BaY2Se3 (P-3m1), on the lattice of BaLa2Se3; r2SCAN meta-GGA (remark: without LO-TO splitting); highest zone-center phonon 160 cm-1
MgS2 (Pnnm); GGA-PBEsol (remark: without LO-TO splitting); highest zone-center phonon 497 cm-1
TaWMoAs3 (R3), lattice parameters set to TaWMoP3 values; PET-OMat-S (machine-learned potential) (remark: without LO-TO splitting); highest zone-center phonon 339 cm-1
A15 Nb3Rh, uniaxial strain ε = -0.5% along [110]; PET-OMat-S (machine-learned potential) (remark: without LO-TO splitting); highest zone-center phonon 295 cm-1
zircon-type hafnium silicate, uniaxial strain ε = +0.5% along [001]; SevenNet-l3i5 (machine-learned potential) (remark: without LO-TO splitting); highest zone-center phonon 961 cm-1 [lab value: unstrained HfSiO4 (I41/amd): highest zone-centre phonon = 1022 cm⁻¹ (powder, Raman spectroscopy)]
NaAg4Br5 (I4/mmm), on the lattice of NaAg4Cl5; r2SCAN meta-GGA (remark: without LO-TO splitting); highest zone-center phonon 221 cm-1
TiTa3Nb2C6 (P3m1); MACE-MPA-0 (machine-learned potential) (remark: without LO-TO splitting); highest zone-center phonon 690 cm-1
Lu2NiZnSi2 (Pmm2); PET-OMat-S (machine-learned potential) (remark: without LO-TO splitting); highest zone-center phonon 369 cm-1